Calculated properties

## Pd5Mg in Cmmm, No. 65
DFT-HSE06 results
density of states N(E) averaged over approximately E_F ± 0.2 eV: 0.600 states/eV per atom

## MnFe2Al3 in P4/mmm, No. 123
DFT-r2SCAN results
density of states N(E) averaged over approximately E_F ± 0.2 eV: 0.771 states/eV per atom
spin polarization ratio near the Fermi energy: -61.43 %
maximum site-projected spin moment: 3.088 μB

## tungsten monohydride in P63/mmc, No. 194, -4.5% biaxial strain in the (0001) plane
DFT (LDA) results
density of states N(E) averaged over approximately E_F ± 0.2 eV: 0.399 states/eV per atom
mean Fermi speed: 5.120 10⁵ m/s
strain-induced change in total energy: 72.98 meV per atom
mean biaxial stress (tension positive): -32.72 GPa

## LaTi2Mn3 in P4/mmm, No. 123
DFT-PBEsol results
density of states N(E) averaged over approximately E_F ± 0.2 eV: 1.148 states/eV per atom
spin polarization ratio near the Fermi energy: -36.25 %
isotropic shear modulus μ (Hill approximation): 33.05 GPa
Hill-averaged Young's modulus: 88.21 GPa
elastic stiffness coefficient c11: 174.3 GPa
elastic stiffness coefficient c12: 66.27 GPa

## WCu3 in P63/mmc, No. 194
vdW-DF2 results
density of states N(E) averaged over approximately E_F ± 0.2 eV: 0.659 states/eV per atom

## NbRh2Hg in I4/mmm, No. 139, +2% biaxial strain in the (001) plane
DFT-HSE06 results
density of states N(E) averaged over approximately E_F ± 0.2 eV: 0.337 states/eV per atom
mean Fermi speed: 6.368 10⁵ m/s
strain-induced change in total energy: 8.169 meV per atom
mean biaxial stress (tension positive): 3.934 GPa

## CoMn in R-3m, No. 166
DFT-HSE06 results
density of states N(E) averaged over approximately E_F ± 0.2 eV: 0.683 states/eV per atom
mean Fermi speed: 4.619 10⁵ m/s

## YZrCu2Ga2 in P-6m2, No. 187
DFT-r2SCAN results
density of states N(E) averaged over approximately E_F ± 0.2 eV: 0.751 states/eV per atom
unscreened plasma energy averaged over polarisation directions: 3.155 eV
free-carrier plasma energy in the ab plane: 3.141 eV
intraband plasma frequency ω_p (E ∥ c): 3.182 eV
⟨ρλ⟩ (orientational average): 13.79 10⁻¹⁶ Ω m²
(ρλ)_ab: 16.96 10⁻¹⁶ Ω m²

## discandium carbide in Pnnm, No. 58
DFT-HSE06 results
density of states N(E) averaged over approximately E_F ± 0.2 eV: 0.255 states/eV per atom

## ordered Hf0.5Ti0.5Nb3 in Cmmm, No. 65
DFT-HSE06 results
density of states N(E) averaged over approximately E_F ± 0.2 eV: 1.256 states/eV per atom

## Ta2V4C3 in P3m1
DFT-PBEsol results
remark: doubtful: the average over energy may be far from the value at the Fermi level itself, and can even change the other way
density of states N(E) averaged over approximately E_F ± 0.2 eV: 0.426 states/eV per atom

## CaCd3 in Pm-3m, No. 221, on the lattice of CaIn3
HSEsol results
density of states N(E) averaged over approximately E_F ± 0.2 eV: 0.479 states/eV per atom
mean Fermi speed: 9.057 10⁵ m/s

## SnGe2 in P-3m1, No. 164
DFT-HSE06 results
density of states N(E) averaged over approximately E_F ± 0.2 eV: 0.026 states/eV per atom

## Ta3Cr2 in R-3m
OFR2 results
density of states N(E) averaged over approximately E_F ± 0.2 eV: 0.788 states/eV per atom

## SrGaB2O6 in R-3, No. 148, -1% biaxial strain in the (0001) plane
DFT-r2SCAN results
density of states N(E) averaged over approximately E_F ± 0.2 eV: 0.684 states/eV per atom
strain-induced change in total energy: 1.277 meV per atom
mean biaxial stress (tension positive): -2.029 GPa

## LaCaCu2Ga2 in P-3m1, No. 164
vdW-DF3-opt1 results
density of states N(E) averaged over approximately E_F ± 0.2 eV: 0.871 states/eV per atom

## Sn2C3 in I-4m2
DFT-PBEsol results
density of states N(E) averaged over approximately E_F ± 0.2 eV: 0.076 states/eV per atom

## Zr2Al3 in P4/m, No. 83
DFT-PBEsol results
density of states N(E) averaged over approximately E_F ± 0.2 eV: 0.517 states/eV per atom

## wolfram in P6/mmm, No. 191
GAM results
density of states N(E) averaged over approximately E_F ± 0.2 eV: 1.382 states/eV per atom
mean Fermi speed: 3.085 10⁵ m/s

## ZrPt2Se4Te2 in P3m1, No. 156
DFT (LDA) results
density of states N(E) averaged over approximately E_F ± 0.2 eV: 0.279 states/eV per atom

## Ba4CuZn in P4/mmm
DFT (LDA) results
density of states N(E) averaged over approximately E_F ± 0.2 eV: 1.188 states/eV per atom

## HfRh2Zn in Fm-3m, No. 225
DFT-PBEsol results
density of states N(E) averaged over approximately E_F ± 0.2 eV: 0.208 states/eV per atom
mean Fermi speed: 4.585 10⁵ m/s
unscreened plasma energy averaged over polarisation directions: 2.909 eV
⟨ρλ⟩ (orientational average): 35.29 10⁻¹⁶ Ω m²

## SrMn2As2 in P-3m1, No. 164
DFT-PBEsol results
remark: not the ground state
density of states N(E) averaged over approximately E_F ± 0.2 eV: 0.741 states/eV per atom
spin polarization ratio near the Fermi energy: -0.10 %
maximum site-projected spin moment: 2.324 μB
expt.: SrMn2As2 (trigonal CaAl2Si2-type, P-3m1): ordered moment 3.6 μB (for Mn, neutron diffraction)

## V4InC2As in P-6m2, No. 187
DFT-PBEsol results
density of states N(E) averaged over approximately E_F ± 0.2 eV: 0.624 states/eV per atom
isotropic shear modulus μ (Hill approximation): 119.1 GPa
Hill-averaged Young's modulus: 295.3 GPa
elastic stiffness coefficient c11: 330.7 GPa
elastic stiffness coefficient c12: 99.70 GPa
elastic stiffness coefficient c13: 130.8 GPa

## Hf2NbTiN2 in Amm2, No. 38
DFT-r2SCAN results
density of states N(E) averaged over approximately E_F ± 0.2 eV: 0.405 states/eV per atom
unscreened plasma energy averaged over polarisation directions: 3.785 eV
⟨ρλ⟩ (orientational average): 15.48 10⁻¹⁶ Ω m²

## MgZr2Ti in P4/mmm, No. 123
DFT-PBEsol results
density of states N(E) averaged over approximately E_F ± 0.2 eV: 0.902 states/eV per atom
mean Fermi speed: 2.784 10⁵ m/s
isotropic shear modulus μ (Hill approximation): 37.25 GPa
Hill-averaged Young's modulus: 96.40 GPa
elastic stiffness coefficient c11: 155.2 GPa
elastic stiffness coefficient c12: 32.05 GPa

## TaNb2Mo3 in Cmmm
r2SCAN+D3(BJ)+SOC results
density of states N(E) averaged over approximately E_F ± 0.2 eV: 0.644 states/eV per atom

## Au2AgZn in Cmmm, No. 65
DFT-PBEsol results
density of states N(E) averaged over approximately E_F ± 0.2 eV: 0.291 states/eV per atom
mean Fermi speed: 9.421 10⁵ m/s
isotropic shear modulus μ (Hill approximation): 25.50 GPa
Hill-averaged Young's modulus: 72.14 GPa
unscreened plasma energy averaged over polarisation directions: 7.595 eV
⟨ρλ⟩ (orientational average): 9.829 10⁻¹⁶ Ω m²

## SrLaO4 in Cm, No. 8, +1.5% biaxial strain in the (100) plane
SOGGA results
remark: doubtful: the average over energy may be far from the value at the Fermi level itself, and can even change the other way
density of states N(E) averaged over approximately E_F ± 0.2 eV: 1.104 states/eV per atom

## SrCu3Si2 in P6/mmm, No. 191, on the lattice of SrPt3Si2
DFT-r2SCAN results
density of states N(E) averaged over approximately E_F ± 0.2 eV: 0.403 states/eV per atom
unscreened plasma energy averaged over polarisation directions: 5.808 eV
free-carrier plasma energy in the ab plane: 5.211 eV
intraband plasma frequency ω_p (E ∥ c): 6.848 eV
⟨ρλ⟩ (orientational average): 11.21 10⁻¹⁶ Ω m²
(ρλ)_ab: 12.98 10⁻¹⁶ Ω m²

## AgAl3 in Cmcm, No. 63
rMS-RPBEl results
density of states N(E) averaged over approximately E_F ± 0.2 eV: 0.353 states/eV per atom

## LiRuGa2 in Fm-3m
AM05 results
density of states N(E) averaged over approximately E_F ± 0.2 eV: 0.412 states/eV per atom
mean Fermi speed: 7.141 10⁵ m/s